Computed values

* Mg3HfO5 (P21/c): DFT-r2SCAN E_f -3.21 eV/atom
* Hf2VMn3 (P63/mmc): r²SCAN+rVV10 E_f -0.20 eV/atom
* Ni2SiO4 (Fd-3m): r²SCAN+U E_f -2.05 eV/atom [lab value: formation enthalpy -1390 kJ/mol (powder, 298.15 K)]
* HfMoSb (I4/mmm): DFT-r2SCAN E_f -0.37 eV/atom
* SrBiNbO5 (P21/c): DFT-r2SCAN E_f -2.59 eV/atom
* CoFe3Rh2O9 (P63/mcm): r²SCAN+U E_f -1.32 eV/atom
* LiLa3HfTiO9 (P21/c): DFT-r2SCAN E_f -3.58 eV/atom
* Ca3LaGaSb4 (Immm): DFT-r2SCAN E_f -1.06 eV/atom
* MnPd8 (P-1): DFT-r2SCAN E_f -0.17 eV/atom
* ScV2Pd4Sb4 (I-42m): DFT-r2SCAN E_f -0.48 eV/atom
* HgGa2S2 (C2/m): r²SCAN+rVV10 E_f -0.54 eV/atom
* Mn5FeIr2 (P4/mmm): DFT-r2SCAN E_f -0.31 eV/atom
* SrZnO (P4/nmm): DFT-r2SCAN E_f -1.94 eV/atom
* SnMo3SiN5 (P-3): r²SCAN+rVV10 E_f -0.67 eV/atom
* Cu5Te2 (R-3m), spin-unpolarized: r²SCAN+rVV10 E_f -0.03 eV/atom
* SrHf2CoP4 (R-3m): DFT-r2SCAN E_f -1.10 eV/atom